[DFT (PBEsol)] ordered Ga0.5Al0.5P [P-4m2], +0.5% biaxial strain in the (001) plane: volume = 20.4 Å³/atom
[DFT (r2SCAN)] Cd3Mg3Se5Te [P3m1]: volume = 28.6 Å³/atom
[MS2] In3CuP2Te2 [P-4m2]: volume = 27.5 Å³/atom
[PET-MAD-S 1.6 (machine-learned potential)] IrCoGe2 [Pmn21]: volume = 14.4 Å³/atom
[PET-OMAD-S (machine-learned potential)] ordered Sn0.75Si0.25O2 [Cmmm]: volume = 11.0 Å³/atom
[DFT (PBEsol)] Al2RhPt [Fm-3m]: volume = 13.7 Å³/atom
[GFN1-xTB (tight binding)] ordered Sn0.125Ge0.125Si0.75 [P-42m]: volume = 23.3 Å³/atom
[DFT (r2SCAN)] ordered RuGa0.5Al0.5 [P4/mmm]: volume = 13.4 Å³/atom
[DFT (r2SCAN)] pyrite-type PbO2: volume = 12.9 Å³/atom; vs experiment: PbO2 (P42/mnm): volume 13.87 Å³/atom (diffraction)
[DFT (r2SCAN)] WAgPtNi [I-4m2]: volume = 14.4 Å³/atom
[DFT (LDA)] TiNb2Pt [Ama2]: volume = 16.1 Å³/atom
[optPBE-vdW] InPd5 [P-6m2]: volume = 16.6 Å³/atom
[DFT (LDA)] HfRhBi [F-43m]: volume = 20.6 Å³/atom
[optB88-vdW] AlGa3As2P2 [Pmm2]: volume = 22.1 Å³/atom
[DFT (PBEsol)] SnTl2CaSe4 [I-42m]: volume = 27.6 Å³/atom
[PET-MAD-S 1.6 (machine-learned potential)] InNaMg2Se4 [Cm]: volume = 28.1 Å³/atom